Calculated properties

1. GaAlAs2Sb4 (space group Cm, No. 8): r²SCAN mean distance from the As site to its 4 nearest neighbours 2.767 Å
2. Sr2ScTaO6 (space group P4/mmm, No. 123): SOGGA elastic constant C33 359.8 GPa, elastic constant C44 84.57 GPa, Poisson's ratio (Hill average) 0.248, longitudinal speed of sound in a polycrystal 6.891 km/s, transverse speed of sound in a polycrystal 3.987 km/s, elastic Debye temperature 558.1 K
3. Si5GeSn4 (space group R3m, No. 160): GFN1-xTB (tight binding) volume 26 Å³/atom
4. TlSnF3 (space group R-3, No. 148): r²SCAN0 calculated smallest direct gap 5.366 eV
5. Ba4Au (space group Pm-3m, No. 221): SG4 density of states within about 0.2 eV of the Fermi level 0.876 states/eV per atom
6. CsZnSbBr4Cl2 (space group C2): r²SCAN+D3(BJ) volume 36 Å³/atom
7. magnesium cyanamide (space group R-3m, No. 166), at 8 GPa: HSE06@PBE calculated smallest direct gap 6.106 eV
8. Mo3WO12 (space group P1), +1.5% biaxial strain in the (001) plane: r²SCAN (remark: doubtful: two programs disagree under PBEsol) shortest distance from W to its first shell of neighbours 1.754 Å, longest distance from W to its first shell of neighbours 2.191 Å
9. Cu2CdSiSeTe3 (space group Cm, No. 8): LDA (remark: doubtful) mean electron mass 0.06 m_e
10. ZrCu2Cd (space group Fm-3m, No. 225), lattice parameters set to ZrCu2Ga values: r²SCAN lowest optical phonon at the zone centre (negative if imaginary) 158.3 cm⁻¹
11. MgZnO2 (space group R3m, No. 160), -3% [11-20] uniaxial strain: DD-RSH-CAM calculated band gap 5.0 eV; vs measured: Mg0.5Zn0.5O (alloy): band gap 4.5 eV (film, metastable solid solution)
12. InAl2N3 (space group P3m1, No. 156), (10-10) plane strained biaxially by +0.75%: r²SCAN energy relative to the unstrained cell 1.524 meV/atom, mean in-plane stress, positive in tension 2.684 GPa
13. CeCoGe3 (space group I4mm): GGA-PBEsol volume 17 Å³/atom; vs measured: volume 18.34 Å³/atom (diffraction)
14. trigonal selenium: HSE06+D3 volume 30 Å³/atom; vs measured: volume 26.10 Å³/atom (diffraction)
15. Rb2OsO2F4 (space group C2/m, No. 12): r²SCAN-L mean electron mass 4.95 m_e
16. FeIr3 (space group P4/mmm, No. 123), (001) plane strained biaxially by +1.5%: r²SCAN density of states within about 0.4 eV of the Fermi level 0.928 states/eV per atom, highest zone-centre vibration of the computed cell 215.4 cm⁻¹, largest spin moment on one atom 3.256 μB, energy relative to the unstrained cell 8.164 meV/atom, mean in-plane stress, positive in tension 6.197 GPa